| Formula | Space group | System | measured | Method | Result |
|---|---|---|---|---|---|
| intermetallic VSn₂ | Fddd, #70 | - | a = 5.485, b = 9.488, c = 18.667 Å (diffraction, on the paper's own axes) | DFT (r2SCAN) | crystallographic density D_x 7.932 g/cm3; average nearest-neighbor distance 2.774 angstrom; unit-cell parameter a 5.505 angstrom; b-axis lattice constant 9.410 angstrom; lattice parameter c 18.64 angstrom; mean bond length between the V site and its 10 nearest neighbours 2.808 angstrom |
| C₄H₇BrINS₂ | Cc, #9 | -4.5% uniaxial strain along [100] | - | r2SCAN+D3(BJ) | calculated electronic band gap 2.7 eV |
| intermetallic Ta₇Mo | I4/mmm, #139 | +1% biaxial strain in the (001) plane | - | PET-OMat-S (machine-learned potential) | E_strained − E_unstrained 1.888 meV atom⁻¹; average in-plane stress (tensile positive) 1.676 GPa |
| 1T-HfSe₂ | - | - | - | rev-vdW-DF2 | volume 25 Å³/atom |
| Nb₂MoReSe₈ (niobium molybdenum rhenium selenide) | P3m1, #156 | -3% biaxial strain in the (0001) plane | - | vdW-DF3-opt2 | calculated electronic band gap 0.0 eV |
| Bi₂PS₂ | C2/m, #12 | - | - | MACE-MPA-0 (machine-learned potential) | lowest zone-centre optic mode frequency (negative when imaginary) 32.85 cm^-1 |
| ordered Hf₀.₂₅Zr₀.₂₅Ti₀.₅NbGe | Amm2, #38 | +2% uniaxial strain along [100] | - | MACE-MPA-0 (machine-learned potential) | volume 18 Å³/atom |
| ordered Ga₀.₅Al₀.₅Se₀.₈₇₅S₀.₁₂₅ | P3m1, #156 | +4.5% biaxial strain in the (0001) plane | - | PET-MAD-S 1.6+D3(BJ) (machine-learned potential) | E_strained − E_unstrained 33.56 meV atom⁻¹; average in-plane stress (tensile positive) 4.594 GPa |